According to PBEsol, a (010)-oriented surface of Pt$_2$GeSi (P2$_1$/m, no. 11) (3.6 Å thick film) has a density of states N(E) averaged over approximately E$_F$ ± 0.2 eV of 0.608 states/eV per atom.

At the PBE level, Co$_2$NiRuSi$_8$ (P4/mmm, no. 123) shows a density of states N(E) averaged over approximately E$_F$ ± 0.4 eV of 0.402 states/eV per atom and a mixing energy relative to Ni$_3$RuSi$_8$ and Co$_3$RuSi$_8$ in the Pm$\bar{3}$m structure of -7.089 meV/atom.

At the PBE level, a neutral Ga vacancy in Ga2TiO5 (C2/c) (32-atom cell, from the pure elements) shows an energy of formation of 8.08 eV.

In experiments on bulk SiO2 (P42/mnm), the optical gap is 8.75 eV (single crystal, 290 K, optical absorption threshold). According to HSE06@PBE, the (001) surface of α-cristobalite SiO2 (P41212) (10.3 Å film) has a theoretical direct band gap of 5.754 eV.

According to PBE, the (110) surface of TiVGe2Si2 (F222) (4.2 Å film) has a density of states N(E) averaged over approximately E$_F$ ± 0.2 eV of 0.621 states/eV per atom.

At the r2SCAN level, a neutral vacancy on the Te sublattice (next to 2 Pb and 4 Sn) in PbSnTe$_2$ (Cmmm, no. 65) (-1% biaxial strain in the (110) plane (cubic {100}), 32-atom supercell, referenced to the pure elements) (remark: doubtful: it includes the strain energy of another functional's geometry) shows an energy of formation of 2.14 eV.

At the PET-OMat-S (machine-learned potential) level, the (010) surface of SnGeSeTe (Cm) (8.4 Å film) shows a surface energy σ of 0.17 J/m^2.

According to LDA, a two-dimensional structure of Fe$_2$AsCl (P4mm, no. 99) (3-layer-thick film) has a total magnetic moment per atom of 1.15 μB/atom.

According to PBE, a (001)-oriented surface of Au$_4$Cu (C2/m, no. 12) (17.5 Å thick film) has a density of states N(E) averaged over approximately E$_F$ ± 0.2 eV of 0.292 states/eV per atom.

At the PBE level, a (010)-oriented surface of Al$_6$As$_3$SbP$_2$ (Cm, no. 8) (12.1 Å thick film) shows a conduction band minimum below the vacuum level of 4.24 eV.

According to PBEsol, a (110)-oriented surface of TiTaRu$_2$ (P4/mmm, no. 123) (4.3 Å thick film) (remark: doubtful) has a density of states N(E) averaged over approximately E$_F$ ± 0.2 eV of 0.803 states/eV per atom.

According to MACE-MPA-0 (machine-learned potential), HfVNiSi$_2$ (I$\bar{4}$m2, no. 119) has an enthalpy of formation of -0.58 eV per atom.

When PtSi (Pnma) is measured, the formation enthalpy is -120 kJ/mol (298.15 K). According to r2SCAN, orthorhombic platinum silicide has an enthalpy of formation of -0.69 eV per atom.

At the r2SCAN level, a (110)-oriented surface of YScInN$_3$ (I4mm, no. 107) (7.0 Å thick film) shows a surface energy σ of 1.03 J/m^2.

At the PBEsol level, a (100)-oriented surface of α-bismuth oxide (P2$_1$/c, no. 14) (10.8 Å thick film) shows a VBM depth below vacuum of 4.46 eV.

At the SevenNet-0 (machine-learned potential) level, Y2Sc2HfZrO10 (Cm) shows a Hill-averaged shear modulus G$_H$ of 51.44 GPa, an E$_{VRH}$ of 138.3 GPa, a highest phonon frequency at q = 0 for the cell used in the calculation of 714.7 cm-1, a mixing energy relative to Y$_4$HfZrO$_{10}$ and Sc$_4$HfZrO$_{10}$ in the Amm2 structure of 11.99 meV/atom, a Poisson's ratio (Hill) of 0.345 and a polycrystalline longitudinal sound velocity of 6.681 km/s.

At the PBEsol level, the (100) surface of monoclinic InGaO3 (C2/m) (19.0 Å film) shows a conduction band minimum below the vacuum level of 4.94 eV.

At the LDA level, a (110)-oriented surface of RhPtAl$_2$ (P4/mmm, no. 123) (8.8 Å thick film) shows a density of states N(E) averaged over approximately E$_F$ ± 0.2 eV of 0.298 states/eV per atom.

At the AM05 level, FeTeS (Pmn21) shows an enthalpy of formation of -0.27 eV per atom.

At the GFN1-xTB (tight binding) level, niobium diselenide (NbSe$_2$) (P6$_3$/mmc, no. 194) shows a density of states N(E) averaged over approximately E$_F$ ± 0.4 eV of 0.992 states/eV per atom.

According to PBEsol, a neutral vacancy on the Nb sublattice in TiNb$_2$MoSi$_8$ (C222, no. 21) (24-atom supercell, elemental reference states) has an energy of formation of 3.20 eV.

According to PBE+D3(BJ), CdZn$_5$S$_4$Te$_2$ (Cm, no. 8) (remark: doubtful) has a hole effective mass m$_h$* harmonically averaged over directions of 0.549 m0.

According to r2SCAN, a substitutional Si impurity at the As site (site 4 of 4) in GaAlAs$_2$ (P1, no. 1) (site fraction 1/16) has an a-axis lattice constant of 4.016 Å, a unit-cell edge length b of 6.932 Å, a c-axis length of 6.949 Å, a mean distance between the dopant and its 4 nearest neighbours of 2.408 Å and a relative change in volume per atom of 0.008 %.

According to PBEsol, a (100)-oriented surface of Sr$_2$HfTiO$_6$ (I4/m, no. 87) (8.4 Å thick film) has a conduction band minimum below the vacuum level of 3.13 eV.

According to MACE-MPA-0 (machine-learned potential), TiNiSi (P4/nmm, no. 129) has a bulk modulus K of 161 GPa.

At the rSCAN level, Bi substituting for Se (next to 6 Ge) in a sheet of ScGe2SbSe5 (20% Bi) (remark: doubtful) shows a vacuum work function of 4.87 eV.

According to PET-OMat-S (machine-learned potential), a substitutional P impurity at the C site (next to 2 Hf and 4 Ta) in HfTa$_3$C$_4$ (R$\bar{3}$m, no. 166) (1-in-16 doping, with +3% equibiaxial strain parallel to (111)) has a substitution energy of 1.17 eV.

According to PBEsol, a (100)-oriented surface of silver thiophosphate (Ag$_3$PS$_4$) (Pmn2$_1$, no. 31) (3.8 Å thick film) has an average nearest-neighbor distance ⟨d$_{NN}$⟩ of 2.163 Å, a height difference between the highest and lowest nuclei in the film of 3.503 Å and a minimum interatomic distance of 2.001 Å.

At the WC level, a neutral vacancy on the Nb sublattice in VNbO$_4$ (P2$_1$/c, no. 14) (36-atom supercell, elemental reference states) (remark: doubtful: it includes the strain energy of another functional's geometry) shows an energy of formation of 4.45 eV.

At the PBEsol level, a thin (111)-oriented layer of LiCd (thickness t ≈ 8 Å) shows an a-axis lattice constant of 4.663 Å and an average nearest-neighbor distance ⟨d$_{NN}$⟩ of 2.796 Å.

According to PBEsol, a (001)-oriented surface of gamma-TiCu (5.8 Å thick film) has a vacuum work function of 4.25 eV.

According to r2SCAN, PtNiCuAl$_3$ (P4mm, no. 99) has an a-axis lattice constant of 2.987 Å, a c-axis length of 8.759 Å, a mass per unit volume of 8.463 g/cm³, an average nearest-neighbor distance ⟨d$_{NN}$⟩ of 2.546 Å and a minimum interatomic distance of 2.501 Å.